Simulation summary

| Compound | Symmetry | System | Functional | Remark | Calculated minimum direct band gap [eV] | experimental value |
|---|---|---|---|---|---|---|
| In2Sb2S3Te3 | - | sheet | DFT-PBE | - | 0.438 | - |
| InGaSe2 | - | sheet, +2.4% biaxial strain in its plane | HSE06@PBE | - | 2.028 | - |
| vacancy-ordered double perovskite TiCs2Cl6 | - | external pressure of 4.5 GPa | PBE0 | - | 4.275 | - |
| AlBN2 | P-6m2 | - | HSE06@PBE | - | 3.821 | - |
| PbAl2ZrO6 | P4/mmm | - | DFT (r2SCAN) | - | 3.060 | - |
| Zr2GeSiO8 | I-4, tetragonal | - | DFT-PBE | - | 4.103 | - |
| RbAgAu6S4 | Cm | +2% uniaxial strain along [010] | HSE06@PBE | - | 1.569 | - |
| zinc-blende GaAs | F-43m, cubic | - | PBE0 | - | 1.849 | band gap = 1.4 eV (300 K) |
| AlIn3O6 | R3, rhombohedral | - | HSE06@PBE | - | 3.491 | - |
| TiZrO4 | Pc, monoclinic | in the unit cell of HfZrO4 | hybrid DFT (HSE06) | - | 4.441 | unstrained TiZrO4 (alloy, Pbcn): band gap = 3.65 eV (diffuse reflectance at room temperature) |
| InBN2 | Pmm2, orthorhombic | - | rev-vdW-DF2 | - | 0.170 | - |
| Zn2SSe | P3m1, trigonal | - | DFT-PBEsol | - | 1.462 | - |
| Al3InSc2N6 | Cm, monoclinic | (001) plane strained biaxially by -4.5% | TPSS | - | 1.982 | - |
| Cu2Se | Pn-3m, cubic | external pressure of 4.5 GPa | hybrid DFT (HSE06) | - | 2.769 | Cu2Se (fluorite, Fm-3m) at ambient pressure: band gap = 1.2 eV (300 K, direct, uncertain) |
| Sn2LaKO6 | P4/mmm, tetragonal | - | PBE0@PBE | - | 4.406 | - |
| AlSb | F-43m | -3.6% biaxial strain in the (001) plane, other dimensions held | HSE06@PBE | - | 2.521 | unstrained AlSb (zincblende, F-43m): smallest direct gap = 2.4 eV |
| Ti2PbSrO6 | Pmm2, orthorhombic | - | hybrid DFT (HSE06) | - | 3.462 | - |
| ilmenite-type MgGeO3 | R-3 | - | r²SCAN+D3(BJ) | - | 5.085 | MgGeO3 (Pbca): optical gap = 5.68 eV (polycrystal, 295 K, diffuse reflectance) |
| TaLi5O5 | C2/m, monoclinic | +1.5% uniaxial deformation along [100], cell otherwise fixed | vdW-DF-cx | - | 3.829 | - |
| In2Si2O7 | C2/m | on the lattice of Y2Si2O7 | DFT-PBEsol | - | 2.148 | - |
| Mg2ZnO3 | P-3m1 | +2.4% biaxial strain in the (0001) plane | r²SCAN+D4 | - | 3.643 | - |
| Zr3Si5C8 | P3m1, trigonal | -1% [0001] uniaxial strain | DFT-PBE | - | 0.884 | - |
| AgYSTe | Pmm2, orthorhombic | (001) plane strained biaxially by +1% | PBE0@PBE | - | 2.072 | - |
| 4H-Ge | - | - | DFT (LDA) | doubtful: the gap is so narrow that the bands may be crossed or inverted | 0.108 | - |